First-principles data

r2SCAN predicts that S3 Si1 Y4 (space group I4/mmm, no. 139) has a density of 4.49 g/cm³, an energy above competing phases of -8 meV/atom and a states at Fermi level of 0.31 per eV per atom.
Boltzmann equation in PET-OMat, on a structure that the potential relaxed and DFT didn't predicts that Ga5 O14 Sm3 Ti1 (space group P3, no. 143) (temperature: 300) has a share of the lattice thermal conductivity that is tunnelling between modes at 300 K by the Boltzmann equation in a learned potential of 41 %, a share of the heat-carrying phonons' scattering that is by four-phonon collisions at 300 K by the Boltzmann equation in a learned potential of 9 %, a free path beyond which half of the heat is carried at 300 K by the Boltzmann equation in a learned potential of 5.8 nm, a lattice thermal conductivity along a at 300 K by the Boltzmann equation in a learned potential of 1.16 W/(m K), a lattice thermal conductivity along b at 300 K by the Boltzmann equation in a learned potential of 1.16 W/(m K) and a lattice thermal conductivity along c at 300 K by the Boltzmann equation in a learned potential of 1.87 W/(m K).
r2SCAN predicts that Al1 Au2 Th2 (space group P4/mbm, no. 127) has a net moment of 0.0 μB per atom.
r2SCAN predicts that alpha-LiFeO2-type lithium indium oxide has a density of 5.86 g/cm³, an energy above competing phases of -42 meV/atom and a cohesive energy of 4.36 eV/atom.
When TlCrS2 (R3m) is measured, the volume is 19.80 Å³/atom (diffraction). r2SCAN+rVV10 predicts that TlCrS2 (space group R3m) has a volume of 20 Å³ per atom.
r2SCAN+rVV10 gives Br5 Cl2 Cs1 Sb2 (space group Fmm2, no. 42) a density of 4.00 g/cm³ and a cohesive energy of 2.69 eV/atom.
r2SCAN predicts that Ge2 Ti1 Zr1 (space group Cmcm, no. 63) has a volume of 18 Å³ per atom.
r2SCAN gives Fe1 Mn1 N2 (space group P4/mmm, no. 123) (remark: the magnetic order is undecided) a largest atomic moment of 3.30 μB, a magnetisation of 0.01 T, a size of the spin polarisation at Fermi level of 56 % and a lead of parallel spins over the best other order of -70 meV per magnetic atom.
As measured, LiZnP (F-43m) has a volume of 16.08 Å³/atom (diffraction). r2SCAN gives Nowotny–Juza lithium zinc phosphide a volume of 15 Å³ per atom.
vdW-DF3-opt2 gives F2 O3 Ti2 (space group Cm, no. 8) a calculated band gap of 1.7 eV.
When CsCaI3 (Pnma) is measured, the density is 4.1 g/cm³ (single crystal). r2SCAN+rVV10 predicts that cubic perovskite cesium calcium iodide has a density of 4.03 g/cm³, an energy above competing phases of 31 meV/atom and a cohesive energy of 3.30 eV/atom.
r2SCAN predicts that Al1 B4 V1 (space group Immm, no. 71) has a net moment of 0.0 μB per atom.
r2SCAN+rVV10 predicts that P2 Se6 Sn1 Sr1 (space group P21, no. 4) has a density of 4.70 g/cm³, an energy above competing phases of 12 meV/atom and a cohesive energy of 3.58 eV/atom.
When CdS (F-43m) is measured, the band gap is 2.5 eV (cubic, direct). HSE06 gives zinc blende cadmium sulfide a calculated band gap of 2.1 eV.
Boltzmann equation in r2SCAN gives Ho1 La3 O4 Te2 (space group P4mm, no. 99) (temperature: 300) a mean lattice thermal conductivity at 300 K by the Boltzmann equation in r2SCAN of 4.37 W/(m K), a lattice thermal conductivity in r2SCAN at 300 K in the worst direction of 1.61 W/(m K), a ratio of the lattice thermal conductivity in r2SCAN at 300 K in the best direction to that in the worst of 3.6, a mean width of the phonons, as a share of their frequency, in r2SCAN at 300 K of 1.9 % and a share of the lattice thermal conductivity that is tunnelling between modes at 300 K by the Boltzmann equation in r2SCAN of 4 %.
r2SCAN predicts that CsCl-type YCu has a least plasma energy over polarisations of 5.35 eV, a share of sunlight that a flat surface absorbs of 38 %, a reflectance at 633 nm of 47 % and a transmittance of daylight through a film 10 nm thick of 51 %.
r2SCAN gives La2 N6 Sr1 Ta2 (space group I4/mmm, no. 139) a static permittivity of 64.
r2SCAN gives Ac1 Al1 Ca1 O4 (space group I4mm, no. 107) a density of 6.66 g/cm³ and an energy above competing phases of 58 meV/atom.
r2SCAN predicts that Y2Ti3O9 (space group P21/m) has a net moment of 0.0 μB per atom.
r2SCAN+rVV10 gives Ba1 Bi1 Li1 Te1 (space group I4/mmm, no. 139) an energy of formation of -1.3 eV per atom.
isotropic Eliashberg theory in PBEsol gives As1 Ir1 K1 (space group P4/nmm, no. 129) a superconducting temperature by isotropic Eliashberg theory of 0.4 K.
r2SCAN predicts that Bi3 Mg1 Pt2 (space group R3m, no. 160) has a volume of 25 Å³ per atom.
r2SCAN gives Ba1 Li7 Zn1 (space group P4/mmm, no. 123) a highest vibration at Γ, without the longitudinal shift of 373 cm⁻¹, a lowest optical vibration of 33 cm⁻¹ and a frequency of Ba in step with its own copies of 56 cm⁻¹.
r2SCAN+rVV10 predicts that double perovskite Sr2CdWO6 (space group P21/c, no. 14) has a density of 6.97 g/cm³, an energy above competing phases of -9 meV/atom and a cohesive energy of 5.76 eV/atom.
Experiment gives Ag1 Sr1 (orthorhombic, Pnma) a density of 5.13 g/cm³ (X-ray diffraction). PBE predicts that Ag1 Sr1 (space group Pm-3m, no. 221) has a density of 5.32 g/cm³, an energy above competing phases of 53 meV/atom, a cohesive energy of 2.34 eV/atom and a states at Fermi level of 0.90 per eV per atom.
r2SCAN gives BaSrS2 (space group R-3m) a mean electron mass of 0.45 electron masses.
r2SCAN, from the Fermi surface gives LiMgIn (space group Pnma) a mean plasma frequency of 4.09 eV.
PBEsol gives post-perovskite NaIrO3 an energy of formation of -1.1 eV per atom.
r2SCAN+rVV10 predicts that LuAsO4 (lutetium arsenate) (space group I41/amd, no. 141) has a calculated band gap of 4.7 eV.
anisotropic Eliashberg theory in r2SCAN predicts that L12 TiAl3 (space group Pm-3m) has a superconducting temperature by anisotropic Eliashberg theory in r2SCAN of 0.2 K.
PBEsol gives LuSi (lutetium monosilicide) (space group Cmcm, no. 63) a phonon-limited resistivity at 300 K along the best direction of 9.22 μΩ cm, a ratio of the highest to the lowest resistivity by direction of 5.43, a phonon-limited resistivity at 77 K by Ziman's formula of 2.54 μΩ cm, a rise of the phonon-limited resistivity with temperature at 300 K of 0.38 % per K, a Drude lifetime of the electrons at 300 K of 15.1 fs and a plasma energy in PBEsol of 4.18 eV.
r2SCAN+rVV10 predicts that Ge1 K2 O6 U1 (space group P42/m, no. 84) has a static permittivity of 15.